DFT results

crystal  symmetry  case  theory  remark  result  measured
SnSiGe2  R3m  neutral Ge-on-Si antisite (site 1 of 2), 32-atom cell  DFT-LDA  -  DOS within ~0.4 eV of E_F 0.087 states/eV per atom  -
ScBAs2  Cm, No. 8  Sn(Sc) defect (12-fold site), 1 in every 9 substituted  r2SCAN meta-GGA  -  DOS within ~0.4 eV of E_F 0.242 states/eV per atom  -
MoN  P63/mmc, No. 194  -  SCAN  -  DOS within ~0.4 eV of E_F 0.386 states/eV per atom  -
HfSeTe  P3m1, No. 156  -  r²SCAN+rVV10  -  DOS within ~0.4 eV of E_F 0.143 states/eV per atom  -
Zr2CN  P4/mmm, No. 123  O(C) defect, 1 in every 8 substituted  r2SCAN meta-GGA  -  DOS within ~0.4 eV of E_F 0.266 states/eV per atom  -
Nb3Mo3N4  P4mm  C substituting for N (site 1 of 4), 25% C  DFT (PBEsol)  -  DOS within ~0.4 eV of E_F 0.428 states/eV per atom  -
TiSn3S4Te4  R3m  -  PBE+rVV10L  -  DOS within ~0.4 eV of E_F 0.408 states/eV per atom  -
YSc4N5  I4/mmm  -  DFT-LDA  -  DOS within ~0.4 eV of E_F 0.043 states/eV per atom  -
Co3NiSi8  I4/mmm, No. 139  -  DFT (PBE)  -  DOS within ~0.4 eV of E_F 0.255 states/eV per atom  -
AgAl3  P4/mmm  Si substituting for Al (next to 4 Ag and 8 Al), under -1% of biaxial strain in the (001) plane, 16.7% Si  LAK  -  DOS within ~0.4 eV of E_F 0.323 states/eV per atom  -
PdIrCo3  P2/m, No. 10  -  RPBE  -  DOS within ~0.4 eV of E_F 1.116 states/eV per atom; spin polarization near the Fermi level -47.23 %; maximum local spin moment 1.935 μ_B  -
SrCu2O3  Cmmm, No. 65  N(O) defect (3-fold site), 8.33% N-doped  DFT (PBEsol)  -  DOS within ~0.4 eV of E_F 0.342 states/eV per atom  -
CsMn2P2  I4/mmm, No. 139  -  DFT (PBEsol)  -  DOS within ~0.4 eV of E_F 0.678 states/eV per atom; spin polarization near the Fermi level -60.12 %; maximum local spin moment 1.792 μ_B  ordered moment = 2.94 μB (for Mn, 3.5 K, neutron powder diffraction)
ordered Ta0.5Nb0.5Ru3  C2/m, No. 12  -  r2SCAN meta-GGA  -  DOS within ~0.4 eV of E_F 0.991 states/eV per atom  -
Ca2Pd3Ge  R-3m, No. 166  -  DFT (PBEsol)  -  DOS within ~0.4 eV of E_F 0.363 states/eV per atom  -
Ti3Co3Ge2Si  P-62m, No. 189  As(Ge) defect, 16.7% As-doped  DFT (PBEsol)  -  DOS within ~0.4 eV of E_F 0.794 states/eV per atom  -
Ga2AlN2As  P3m1  O substituting for N (next to 1 Al and 3 Ga), 12.5% O  PBE+SOC  doubtful  DOS within ~0.4 eV of E_F 0.190 states/eV per atom  -
delta′-NbN  -  -  r2SCAN meta-GGA  -  DOS within ~0.4 eV of E_F 0.185 states/eV per atom  -
TaTi3Si4  Pmmm, No. 47  neutral Si(Ti) defect (site 2 of 3), 32 atoms per supercell  r2SCAN meta-GGA  -  DOS within ~0.4 eV of E_F 0.510 states/eV per atom  -
NiSiAs  F-43m, No. 216  -  optB88-vdW  -  DOS within ~0.4 eV of E_F 0.513 states/eV per atom  -
B31 NiSi  -  -  DFT (PBE)  -  DOS within ~0.4 eV of E_F 0.267 states/eV per atom  -
HfVS4  -  two-dimensional crystal  PW91  -  DOS within ~0.4 eV of E_F 0.433 states/eV per atom; spin polarization near the Fermi level 88.57 %; maximum local spin moment 1.204 μ_B  -
La3Si2  P4/mbm, No. 127  Ge(Si) defect, 1 in every 12 substituted  r2SCAN meta-GGA  -  DOS within ~0.4 eV of E_F 0.893 states/eV per atom  -
Li  P-3m1, No. 164  Ga(Li) defect, 1 in every 72 substituted  DFT (PBE)  -  DOS within ~0.4 eV of E_F 0.459 states/eV per atom  -